Calculated properties

Crystal; Space group; Case; Functional; Computed E_gap [eV]; measured
GaAlS3; Cc; (010) facet, 9.6 Å film; HSE06@PBE; 3.12; -
LaY2NbO7; Cmcm; -; DFT-PBEsol; 3.02; -
TiGeO4; Immm; -; GW (G0W0 from PBEsol); 5.18; -
CdI2-type hafnium disulfide; -; isolated sheet, 1 layer; HSE06@PBE; 2.23; bulk HfS2 (1T, CdI2-type, P-3m1): band gap = 1.99 eV (300 K, optical absorption)